Calculated properties

Crystal	Space group	System	Functional	Remark	Result	experimental value
Nb4B2SnGe	P-6m2	-	PET-MAD-S 1.6 (machine-learned potential)	-	elastic stiffness constant C44 161.3 GPa; ν_H 0.219; polycrystalline P-wave velocity 6.267 km/s; polycrystalline shear wave velocity 3.760 km/s; Debye temperature Θ_D from the average sound velocity 495.2 K	-
YMg2SbO6	R3	-	SevenNet-0 (machine-learned potential)	-	elastic stiffness constant C44 76.24 GPa; ν_H 0.285; polycrystalline P-wave velocity 6.978 km/s; polycrystalline shear wave velocity 3.829 km/s; Debye temperature Θ_D from the average sound velocity 553.0 K	-
iron monosilicide	Pm-3m	at 9 GPa	DFT-r2SCAN	-	elastic stiffness constant C44 137.8 GPa; ν_H 0.288; polycrystalline P-wave velocity 8.552 km/s; polycrystalline shear wave velocity 4.668 km/s; Debye temperature Θ_D from the average sound velocity 723.2 K	FeSi (P213) at ambient pressure: Debye temperature 690 K (from elastic constants, ultrasonic elastic constants)
In2Ga2AlSb5	I-4m2	-	PET-OMat-S (machine-learned potential)	-	elastic stiffness constant C44 29.97 GPa; ν_H 0.271; empirically predicted hardness H_V 3.379 GPa; polycrystalline P-wave velocity 3.729 km/s; polycrystalline shear wave velocity 2.090 km/s; Debye temperature Θ_D from the average sound velocity 216.9 K	-
TaTi5C3	P31m	-	PET-OMAD-S (machine-learned potential)	-	elastic stiffness constant C44 39.35 GPa; ν_H 0.288; polycrystalline P-wave velocity 6.154 km/s; polycrystalline shear wave velocity 3.357 km/s; Debye temperature Θ_D from the average sound velocity 473.4 K	-
CaAuN	P42/mmc	-	PET-MAD-S 1.6 (machine-learned potential)	-	elastic stiffness constant C44 28.94 GPa; ν_H 0.290; polycrystalline P-wave velocity 4.387 km/s; polycrystalline shear wave velocity 2.385 km/s; Debye temperature Θ_D from the average sound velocity 304.6 K	-
NiAl4Ga	P4/mmm	-	PET-OMat-S (machine-learned potential)	-	elastic stiffness constant C44 53.35 GPa; ν_H 0.271; polycrystalline P-wave velocity 6.168 km/s; polycrystalline shear wave velocity 3.459 km/s; Debye temperature Θ_D from the average sound velocity 447.3 K	-
Ti3Cu4Si2	P-62m	-	MACE-MPA-0 (machine-learned potential)	-	elastic stiffness constant C44 91.37 GPa; ν_H 0.305; polycrystalline P-wave velocity 6.095 km/s; polycrystalline shear wave velocity 3.227 km/s; Debye temperature Θ_D from the average sound velocity 446.7 K	-
Ti4NbCo	P4/mmm	-	MACE-MPA-0 (machine-learned potential)	doubtful: it relaxed to a cell whose proportions differ from the given one's by over 8%	elastic stiffness constant C44 29.07 GPa; ν_H 0.430; polycrystalline P-wave velocity 5.373 km/s; polycrystalline shear wave velocity 1.882 km/s; Debye temperature Θ_D from the average sound velocity 253.0 K	-
HgMg4S5	I-4m2	-	PET-MAD-S 1.6+D3(BJ) (machine-learned potential)	-	elastic stiffness constant C44 28.01 GPa; ν_H 0.360; polycrystalline P-wave velocity 5.037 km/s; polycrystalline shear wave velocity 2.357 km/s; Debye temperature Θ_D from the average sound velocity 277.8 K	-
Ba2IrPtO6	Fm-3m	-	DFT-PBEsol	not the ground state	elastic stiffness constant C44 61.38 GPa; largest atomic spin magnetic moment 0.928 Bohr magnetons; ν_H 0.380; polycrystalline P-wave velocity 4.627 km/s; polycrystalline shear wave velocity 2.036 km/s; Debye temperature Θ_D from the average sound velocity 289.0 K	-
LuFClI	R3m	-	SevenNet-l3i5+D3(BJ) (machine-learned potential)	-	elastic stiffness constant C44 3.96 GPa; ν_H 0.321	-
Cd3Zn3S4Te2	P3m1	-	Stillinger-Weber (force field)	-	elastic stiffness constant C44 29.70 GPa; ν_H 0.297; polycrystalline P-wave velocity 4.943 km/s; polycrystalline shear wave velocity 2.656 km/s; Debye temperature Θ_D from the average sound velocity 301.7 K	-
PbGe5Si2	P3m1	-	PET-OMat-S (machine-learned potential)	-	elastic stiffness constant C44 27.33 GPa; ν_H 0.265; polycrystalline P-wave velocity 4.217 km/s; polycrystalline shear wave velocity 2.385 km/s; Debye temperature Θ_D from the average sound velocity 270.1 K	-
Sc3InO6	P-3m1	-	SevenNet-l3i5 (machine-learned potential)	-	elastic stiffness constant C44 63.57 GPa; ν_H 0.329; polycrystalline P-wave velocity 7.123 km/s; polycrystalline shear wave velocity 3.599 km/s; Debye temperature Θ_D from the average sound velocity 511.9 K	-
ScHfN	P3m1	-	DFT-HSE06	-	elastic stiffness constant C44 -6.45 GPa	-